Computed values

Within r2SCAN, La3BiO3 (space group Pnnm) (no spin) is found to have a cell volume per atom of 22.5 Å3/atom.

Hg₂SiS₄ (space group #121) was studied in HSE06+D3, where its cell volume per atom equals 23.3 Å3/atom.

KTlHg₂S₄ (space group #23) was studied in r2SCAN+rVV10, where its cell volume per atom equals 27.1 Å3/atom.

HfNi2Pt (space group P4/mmm) was studied in r2SCAN, where its cell volume per atom equals 13.8 Å3/atom.

Within r2SCAN, half-Heusler ZrNiSi is found to have a cell volume per atom of 16.2 Å3/atom.

Within r2SCAN, LiCu6O8F (space group R3m) is found to have a cell volume per atom of 10.9 Å3/atom.

As measured, KAg2SbS4 (I-42m) has a volume of 25.01 Å³/atom (diffraction). Within r2SCAN+rVV10, KAg₂SbS₄ (space group #121) is found to have a cell volume per atom of 24.6 Å3/atom.

TaNb₃Co₂Si₄ (space group #25) was studied in r2SCAN, where its cell volume per atom equals 14.0 Å3/atom.